Simulation summary

compound; symmetry; system; theory; remark; result; measured
ordered Ir2Ge0.75Si0.25; Pmm2; -; WC; doubtful: it includes the strain energy of another functional's geometry; enthalpy of formation -0.10 eV/atom; -
SrCa2Zr2Nb2O12; R-3m; -; DFT (PBE); -; reciprocal of the direction-averaged inverse hole effective mass 1.406 m0; -
InGaAlSb3; Imm2; -2% biaxial strain in the (100) plane; PET-OMat-S (machine-learned potential); -; lowest zone-center optical phonon frequency (negative if imaginary) 42.29 1/cm; -
ZrNb3Si4; Pmm2; -; PET-OMat-S (machine-learned potential); -; lowest zone-center optical phonon frequency (negative if imaginary) -71.74 1/cm; -
8H-silicon carbide; -; under uniaxial strain of +0.8% in the [1-100] direction; PET-MAD-S 1.6+D3(BJ) (machine-learned potential); -; "energy relative to the unstrained structure 0.933 meV per atom; axial stress under uniaxial loading (tensile positive) 3.527 GPa"; -
Fe3Pd; R-3m; -; MACE-MPA-0 (machine-learned potential); -; atomic volume 13.1 A^3/atom; Fe3Pd (Pm-3m): volume 13.91 Å³/atom (diffraction)
InAlSe3; Cm; -; HSEsol; -; computed min. direct gap 2.008 eV; -
ordered Ga0.75Al0.25P; P3m1; -; GFN1-xTB (tight binding); without LO-TO splitting; highest Γ-point phonon frequency 382 1/cm; -
WTeS6; R-3; -; PET-OMAD-S (machine-learned potential); -; "stiffness matrix element C44 49.03 GPa; polycrystalline Poisson's ratio ν (Hill average) 0.364; longitudinal sound velocity vl (polycrystalline) 3.930 km/s; polycrystalline shear wave velocity 1.819 km/s; θD from elastic constants 223.2 K"; -
cubic zirconium trialuminide; -; -; DFT (PBEsol); -; "calculated density 4.233 g cm⁻³; mean NN distance 2.880 Å; unit-cell parameter a 4.072 Å; mean bond length between the Zr site and its 12 nearest neighbours 2.880 Å"; "a = 4.05 Å (L1_2, precipitate in Al-Li alloys); ZrAl3 (tetragonal, I4/mmm): density 4.1 g/cm³"
Zn2SeTe; R3m; +0.5% biaxial strain in the (0001) plane; DFT (LDA); -; atomic volume 25.1 A^3/atom; -
Ag2CuSn; Pm; -1.6% uniaxial strain along [010]; DFT (PBEsol); -; density of states within about 0.4 eV of the Fermi energy 0.262 states/eV per atom; -